Calculations on La2Ni2Ga (space group P4/mbm) with r²SCAN yield a quadrupole coupling size (Ni) of 23.7 MHz, a highest NQR line (Ni) of 11.9 MHz, a field gradient Vzz (Ga) of 2.50 ×10²¹ V/m², a field gradient's asymmetry (Ga) of 0.00, a quadrupole coupling size (Ga) of 10.3 MHz and a highest NQR line (Ga) of 5.16 MHz.

Calculations on Ba2SrLaS4 (space group P2/m) with r²SCAN+rVV10 yield an elastic constant (C11) of 97.5 GPa, an elastic constant (C12) of 30.3 GPa, an elastic constant (C13) of 42.5 GPa, an elastic constant (C22) of 98.9 GPa, an elastic constant (C23) of 43.5 GPa and an elastic constant (C33) of 91.1 GPa.

With r²SCAN+U+rVV10, we obtain for CuMn5Cl12 (space group C2/m) an energy above hull of 14 meV/atom and a density of 3.14 g/cm³.

Calculations on Rb3IrO4 (space group I4/mmm) with r²SCAN yield a mean Bader charge (Rb) of 0.86 e, a mean Bader charge (Ir) of 1.61 e and a mean Bader charge (O) of -1.05 e.

Calculations on SrAu4Ge2 (space group C2/m) with r²SCAN yield a unscreened plasma energy of free electrons of 4.11 eV, a least unscreened plasma energy over polarisations of 3.00 eV, a lowest plasmon of 11.85 eV, a plasmonic quality −ε1/ε2 at 633 nm of 0.09, a sunlight absorbed by an opaque piece of 42 % and a daylight through a 10 nm film of 22 %.

With r²SCAN, we obtain for ZrTcSb (space group I4/mmm) an electrons per atom (filled shells, Sb 5p) of 3.6 and a band centre from the Fermi level (filled shells, Sb 5p) of -4.11 eV.

With r²SCAN+rVV10, we obtain for KAuPuSe3 (space group Cmcm) a nearest neighbours (Au–Se) of 2.54 Å, a nearest neighbours (Pu–Se) of 2.86 Å and a nearest neighbours (K–Se) of 3.31 Å.

In experiments on CrBr3 (R-3), the optical gap is 1.68 eV (4.2 K, optical absorption). With HSE06, we obtain for CrBr3 (space group R-3) a calculated least direct gap of 3.09 eV.

With r²SCAN, we obtain for kappa-phase Hf9Mo4Fe a field gradient Vzz (Fe) of 6.13 ×10²¹ V/m² and a field gradient's asymmetry (Fe) of 0.00.

Calculations on K2LiMnP2 (space group Ibam) with r²SCAN yield an electrons per atom (filled shells, K 3p) of 6.0, a band centre from the Fermi level (filled shells, K 3p) of -15.09 eV, an electrons per atom (filled shells, Mn 3d) of 5.5, a band centre from the Fermi level (filled shells, Mn 3d) of -3.30 eV, an electrons per atom (filled shells, P 3p) of 4.5 and a band centre from the Fermi level (filled shells, P 3p) of -2.32 eV.

With r²SCAN, we obtain for RbEuCr2O8 (space group C2/m) an energy above hull of 0.0 meV/atom, a cohesive energy of 4.97 eV/atom and a density of 3.52 g/cm³.

With r²SCAN, we obtain for ThCr2Si2-type NpCo2Si2 a largest spin moment within a sphere of 3.50 μB.